Crystal; Symmetry; System; observed; Theory; Result
hexagonal La₂O₃; P3̄m1; -; La2O3 (Ia-3): volume 18.62 Å³/atom (diffraction); PBEsol+D3(BJ); mean atomic volume 15.5 Å³/atom
LaZrN₂I; P2₁/m; P = 2 GPa; -; DFT-HSE06; calculated minimum direct band gap 3.080 eV